Calculations on ZnInPS (space group No. 160) with r²SCAN+D3(BJ) yield a calculated minimum direct band gap of 1.275 eV. Calculations on the (010) surface plane of Cs2WO2F4 (space group No. 12) (12.3 Å film) with PBEsol yield a calculated minimum direct band gap of 2.369 eV. With HSE06, we obtain for the (11-20) surface plane of BaNiO3 (space group No. 186) (8.4 Å film) a calculated minimum direct band gap of 2.551 eV. Calculations on the (10-11) surface plane of LaYO3 (space group No. 191) (8.1 Å film) with HSE12 yield a calculated minimum direct band gap of 4.117 eV. Calculations on ZrTaN3 (space group No. 62) with HISS+SOC yield a calculated minimum direct band gap of 0.776 eV. With r²SCAN, we obtain for Cs2TeCl4I2 (space group I4/mmm) a calculated minimum direct band gap of 2.208 eV. With N12-SX, we obtain for the (100) surface of Mg2SnSiP4 (space group I-4) (11.6 Å film) a calculated minimum direct band gap of 1.690 eV. Calculations on Rb2MgClBr3 (space group No. 71) with HSE12+SOC yield a calculated minimum direct band gap of 5.612 eV. With HSE06, we obtain for the (100) surface plane of In5P2As3 (space group No. 119) (8.5 Å film) a calculated minimum direct band gap of 1.584 eV. Experimentally, In5P2As3 (alloy, F-43m) has a band gap of 0.79 eV (film, 77 K, photoluminescence). Calculations on the (11-20) surface plane of Pb3Sn2STe4 (space group No. 160) (4.4 Å film) with r²SCAN yield a calculated minimum direct band gap of 1.419 eV. Calculations on hexagonal Y2O3 (space group No. 164) with HISS yield a calculated minimum direct band gap of 6.974 eV. In the lab, Y2O3 (Ia-3) shows a band gap of 5.6 eV (approximate). Calculations on the (001) surface plane of CuSnBiSe3 (space group No. 11) (8.8 Å film) with HSE06 yield a calculated minimum direct band gap of 1.538 eV. With PBEsol+D3, we obtain for the (100) surface plane of CuInS2 (space group No. 62) (19.2 Å film) a calculated minimum direct band gap of 0.685 eV. When bulk CuInS2 (chalcopyrite, I-42d) is measured, the band gap is 1.53 eV (single crystal, 300 K, spectroscopic ellipsometry). With HSE06, we obtain for the (110) surface plane of K2LiGaAs2 (space group No. 64) (4.8 Å film) a calculated minimum direct band gap of 1.634 eV. Calculations on the (100) surface plane of AgIBr2 (space group No. 12) (14.7 Å film) with sX-LDA yield a calculated minimum direct band gap of 1.194 eV. Calculations on the (001) surface plane of YCuS2 (space group No. 19) (12.4 Å film) with r²SCAN yield a calculated minimum direct band gap of 1.385 eV. With PBEsol, we obtain for the (110) surface plane of TiGeO4 (space group No. 12) (7.0 Å film) a calculated minimum direct band gap of 2.821 eV. Calculations on the (110) surface plane of GaAl2P3 (space group No. 20) (10.4 Å film) with PBEsol yield a calculated minimum direct band gap of 1.035 eV. With PBEsol, we obtain for the (110) surface plane of In4PAs3 (space group No. 31) (8.3 Å film) a calculated minimum direct band gap of 0.827 eV. With r²SCAN, we obtain for the (100) surface of Sr2Cu2ZnO2Se2 (space group I4/mmm) (8.1 Å film) a calculated minimum direct band gap of 0.688 eV. In experiments on bulk Sr2Cu2ZnO2Se2 (I4/mmm), the band gap is 2.16 eV (powder, diffuse reflectance). With r²SCAN, we obtain for the (100) surface of Cu2InAlTe4 (space group I-42m) (9.1 Å film) a calculated minimum direct band gap of 0.743 eV. With r²SCAN+D3(BJ)-ATM, we obtain for the (010) surface plane of In5P4Sb (space group No. 8) (4.2 Å film) a calculated minimum direct band gap of 2.030 eV. Calculations on the (100) surface plane of Sc4GeO8 (space group No. 12) (5.0 Å film) with HSE06 yield a calculated minimum direct band gap of 4.469 eV. With HSE06, we obtain for the (10-10) surface plane of FrSnAs (space group No. 186) (3.7 Å film) a calculated minimum direct band gap of 1.216 eV. Calculations on the (100) surface plane of CsRbTlSb (space group No. 44) (4.6 Å film) with MS-B86bl yield a calculated minimum direct band gap of 0.882 eV. Calculations on the (010) surface plane of Ti2N2O (space group No. 36) (6.0 Å film) with HSE06 yield a calculated minimum direct band gap of 3.384 eV. Calculations on a freestanding sheet of InTe (space group No. 166) (1 layer) with HSE06+D3 yield a calculated minimum direct band gap of 2.124 eV and a directionally averaged hole effective mass (harmonic mean) of 3.181 m0. When InTe (P63/mmc) is measured, the band gap is 1.8 eV (film, 2 layers, scanning tunnelling spectroscopy). With HSE06, we obtain for CsYCdBr6 (space group No. 149) a calculated minimum direct band gap of 4.559 eV. With HSE06+D3, we obtain for a freestanding sheet of LaFI2 (space group No. 194) (1 layer) a calculated minimum direct band gap of 3.837 eV. Calculations on Hf2ZrS4Se2 (space group No. 5) with HSEsol yield a calculated minimum direct band gap of 2.124 eV and a directionally averaged hole effective mass (harmonic mean) of 0.421 m0. With HSE12, we obtain for a slab cut parallel to the (110) plane of Fr2Se (about 15 Å thick) a calculated minimum direct band gap of 2.248 eV. With HISS, we obtain for the (100) surface plane of Ca2ZrO4 (space group No. 55) (11.4 Å film) a calculated minimum direct band gap of 4.475 eV.